ordered W0.25Mo0.75Te2 (Pm, monoclinic), +1.5% biaxial strain in the (001) plane | rev-vdW-DF2 | DOS near EF (about ±0.4 eV) 0.360 states/eV per atom
NaCl-type strontium telluride, -1.5% biaxial strain in the (001) plane | GW (G0W0@PBE) | calculated Eg (direct) 3.551 eV; vs measured: unstrained SrTe (Fm-3m): smallest direct gap 3.6 eV (optical spectroscopy)
Ta3Mo (P4/mmm, tetragonal), -0.75% biaxial strain in the (001) plane | DFT (LDA) | a 4.517 angstrom | unit-cell edge length c 3.247 angstrom | crystal density 16.01 g/cc | ⟨dNN⟩ 2.781 angstrom | minimum distance from Mo to its nearest neighbors 2.781 angstrom | d_max from Mo to its first coordination shell 2.781 angstrom
Li4ScNbN4 (P2/m, monoclinic) | DFT-PBEsol | minimum distance from N to its nearest neighbors 1.967 angstrom | d_max from N to its first coordination shell 2.218 angstrom
Sr2SnTiO6 (P4mm, tetragonal), on the lattice of Ba2SnTiO6 | DFT-PBE | ε(0) 52.1
digallium pentatelluride (Ga2Te5) (I4/m, tetragonal) | LAK | calculated Eg (direct) 1.534 eV; vs measured: Ga2Te5 (I4/m): smallest direct gap 1.36 eV (film, optical absorption corrected for scattering)
Pt3LiPd (P21/m, monoclinic) | DFT-PBEsol | mean atomic volume 14.3 Å³ per atom
GaNbC2 (P63mc, hexagonal), +3% biaxial strain in the (11-20) plane, other dimensions held | DFT-PBEsol (remark: without LO-TO splitting) | top zone-centre optical mode 757 cm⁻¹
thallium hexafluoroarsenate (TlAsF6) (R-3, rhombohedral) | PET-MAD-S 1.6 (machine-learned potential) | mean atomic volume 15.2 Å³ per atom
HfTaSiGe (Pmn21, orthorhombic) | PET-OMat-S (machine-learned potential) | Voigt–Reuss–Hill shear modulus 57.23 GPa | VRH Young's modulus 150.8 GPa
BaGeZr2O6 (Pmm2, orthorhombic) | r2SCAN0 | calculated Eg (direct) 5.621 eV
GaBC (P-6m2) | rev-vdW-DF2 (remark: doubtful: it includes the strain energy of another functional's geometry) | formation energy from the elements 0.20 eV per atom
2H-Si0.5Ge0.5 | DFT-PBE | elastic Debye temperature θD 444.1 K
BiSbSTe2, 2D slab | DFT-PBE (remark: doubtful) | E_vac − E_CBM 5.41 eV
TiSi (Cmmm) | DFT-PBEsol | DOS near EF (about ±0.2 eV) 0.565 states/eV per atom
Rb2SBr3I3 (R3m, rhombohedral), +4.5% shear strain between [0001] and [1-100] | DFT (LDA) | calculated Eg (direct) 0.766 eV
h-MgO (P63/mmc) | DFT-PBE | calculated Eg (direct) 3.282 eV; vs measured: MgO (NaCl type, Fm-3m): band gap 8.0 eV
ZrO2 (Pca21), -1.6% uniaxial strain along [001] | r2SCAN+rVV10 | calculated bandgap energy 4.42 eV; vs measured: ZrO2 (phase not stated): band gap 5.8 eV (gate oxide)
InGaAlN3 (P3m1) | DFT (r2SCAN) (remark: doubtful) | reciprocal of the direction-averaged inverse hole effective mass 0.466 m₀
scandium aluminate (ScAlO3) (R3c, rhombohedral), +3% biaxial strain in the (0001) plane, other dimensions held | DFT-PBE | ⟨dNN⟩ 1.970 angstrom | minimum distance from Sc to its nearest neighbors 2.128 angstrom | d_max from Sc to its first coordination shell 2.225 angstrom
fluorite-type CuAl2 (Fm-3m) | DFT-PBEsol | K0 104 GPa; vs measured: CuAl2 (I4/mcm): bulk modulus 113.4 GPa (4.2 K, ultrasonic pulse-echo)
ZrPtS4 (C2/m, monoclinic), +1.5% biaxial strain in the (100) plane | PET-OMat-S+D3(BJ) (machine-learned potential) | mean atomic volume 20.5 Å³ per atom
CaH2O2, 2D slab | hybrid DFT (HSE06) | calculated bandgap energy 5.06 eV
TiMoS2Te2 (P-6m2, hexagonal), +1.5% biaxial strain in the (0001) plane | PBE+D3(BJ) | total magnetic moment per atom 0.04 Bohr magnetons per atom
BaTi3O6 (P4/mmm, tetragonal) | DFT-PBE | total magnetic moment per atom 0.17 Bohr magnetons per atom
Ba3ZrSn2O9 (P-3m1, trigonal) | MACE-MPA-0 (machine-learned potential) | C44 84.01 GPa
TlCoTiO4 (Pnma, orthorhombic) | PBE+U | formation energy from the elements -2.03 eV per atom
ordered PbZr0.5Ti0.5O3 (Pmm2, orthorhombic), -1% biaxial strain in the (001) plane | DFT-PBEsol | mean atomic volume 13.5 Å³ per atom
NaBiS2 (R-3m), +1.6% biaxial strain in the (0001) plane | r2SCAN+D3(BJ) | conduction-band effective mass 0.27 m₀
Mg2Pd3O8 (P63mc), +3.38% shear strain between [1-100] and [0001] | PBE0@PBE | calculated bandgap energy 3.22 eV
ordered CdSe0.5Te0.5 (P3m1, trigonal), on the lattice of Hg2SeTe | DFT-PBEsol | ⟨dNN⟩ 2.700 angstrom | avg. NN distance at the Cd site (4 neighbors) 2.747 angstrom
rocksalt calcium selenide (Fm-3m, cubic), +1.5% uniaxial strain along [110] | DFT-PBE | crystal density 3.701 g/cc | ⟨dNN⟩ 2.976 angstrom | minimum distance from Se to its nearest neighbors 2.976 angstrom | d_max from Se to its first coordination shell 2.996 angstrom | avg. transverse strain εT -0.362 %; vs measured: unstrained CaSe (Fm-3m): density 3.82 g/cm³